{"compound": "BeSiSb₂", "space_group": "Pmma", "method": "r2SCAN meta-GGA", "average volume per atom [Å3/atom]": 24.4}
{"compound": "Ti₂Be₂C₃", "space_group": "R-3m", "method": "r2SCAN meta-GGA", "average volume per atom [Å3/atom]": 8.7}
{"compound": "CsSnAs", "space_group": "P63mc", "method": "r2SCAN meta-GGA", "average volume per atom [Å3/atom]": 36.2}
{"compound": "Ni₅MnTi₂O₁₂", "space_group": "P1", "method": "r2SCANh", "average volume per atom [Å3/atom]": 9.6}
{"compound": "Cs₂AgNbSe₄", "space_group": "Fddd", "method": "r2SCAN+rVV10", "average volume per atom [Å3/atom]": 34.5, "lab value": "volume = 34.89 Å³/atom (diffraction)"}
{"compound": "NdLuSc₂O₆", "space_group": "Pmc2₁", "method": "r2SCAN meta-GGA", "average volume per atom [Å3/atom]": 12.4}
{"compound": "magnesium tungstate (MgWO₄)", "space_group": "Cmmm", "method": "r2SCAN meta-GGA", "average volume per atom [Å3/atom]": 11.1, "lab value": "MgWO4 (P2/c): volume = 11.00 Å³/atom (diffraction)"}
{"compound": "Tb₂Ni₆Al₉Sn", "space_group": "P6/mmm", "method": "r2SCAN meta-GGA", "average volume per atom [Å3/atom]": 15.3}
{"compound": "Ba3AgHgSb3", "space_group": "P-6", "method": "r2SCAN meta-GGA", "average volume per atom [Å3/atom]": 36.0}
{"compound": "Tl3TeO6", "space_group": "R3", "method": "r2SCAN meta-GGA", "average volume per atom [Å3/atom]": 16.3}
{"compound": "Sc₃HfN₄", "space_group": "Pm-3m", "method": "r2SCAN meta-GGA", "average volume per atom [Å3/atom]": 11.3}
{"compound": "Tb2Hf2O7", "space_group": "Fd-3m", "method": "r2SCAN meta-GGA", "average volume per atom [Å3/atom]": 13.1}
{"compound": "OsGaAl", "space_group": "Fdd2", "method": "r2SCAN meta-GGA", "average volume per atom [Å3/atom]": 13.9}
{"compound": "Ca₂Pt₃O₈", "space_group": "R-3m", "method": "r2SCAN meta-GGA", "average volume per atom [Å3/atom]": 13.2, "lab value": "volume = 13.13 Å³/atom (diffraction)"}
{"compound": "CaGa2", "space_group": "P6/mmm", "method": "DFT (PBEsol)", "average volume per atom [Å3/atom]": 21.3}
{"compound": "K4ZnGa12Sb4P6", "space_group": "I-43m", "method": "r2SCAN meta-GGA", "average volume per atom [Å3/atom]": 23.4}